Calculated properties

orthorhombic CdZnSiO₄ (Pmma) by MACE-MPA-0+D3(BJ) (machine-learned potential) → compression modulus 161 GPa
hexagonal ordered NaMg₀.₅Cd₀.₅ (P6₃/mmc) by PBE → compression modulus 20 GPa
Mg4GeSiO8 (F-43m) by PBEsol → compression modulus 176 GPa
orthorhombic YTaO₄ (Cmmm) by MACE-MPA-0 (machine-learned potential) → compression modulus 171 GPa
zinc-blende ZnS by PET-OMAD-S (machine-learned potential) → compression modulus 76 GPa [experimental value: bulk modulus = 77 GPa (zincblende)]
orthorhombic TiTaW₂ (Pmmm) by PET-OMAD-S (machine-learned potential) → compression modulus 207 GPa
monoclinic MnPt₃O₈ (C2/m) by MACE-MPA-0 (machine-learned potential) → compression modulus 138 GPa
tetragonal ordered In₀.₂Ga₀.₈Sb (I4̄) by MACE-MPA-0 (machine-learned potential) → compression modulus 47 GPa
trigonal MgZn₂O₃ (P3m1) by PBE → compression modulus 124 GPa
orthorhombic NbV₂WSi₈ (Pmmm) by PET-OMat-S (machine-learned potential) → compression modulus 175 GPa
γ-Ge₃N₄ (Fd3̄m) by r2SCAN → compression modulus 247 GPa [experimental value: bulk modulus = 295 GPa (powder, high-pressure equation of state)]
GeZrN2 (R-3m) by r²SCAN+rVV10 → compression modulus 168 GPa